First-principles data

At the PBEsol level, the (100) surface of Al3N2As (Imm2) (4.9 Å film) (remark: doubtful: it includes the strain energy of another functional's geometry) shows a surface energy of 1.3 J/m2.
At the PBEsol level, the (001) face of ordered Zr0.5Ti0.5O2 (P2/c) (thickness t = 10.2 Å) shows a calculated band gap of 2.3 eV. Measurements on bulk Zr0.5Ti0.5O2 (alloy, Pbcn) find a band gap of 3.65 eV (diffuse reflectance at room temperature).
According to PBE+D3(BJ), CsCl-type rubidium chloride (remark: doubtful: it includes the strain energy of another functional's geometry) has a formation energy of -2.1 eV/atom. Experiment gives RbCl (Fm-3m) a formation enthalpy of -430.5 kJ/mol (298 K).
According to rigid-ion Morse (force field), the (100) face of tetragonal rutile tin(IV) oxide (thickness t = 4.8 Å) has a surface energy of 2.2 J/m2.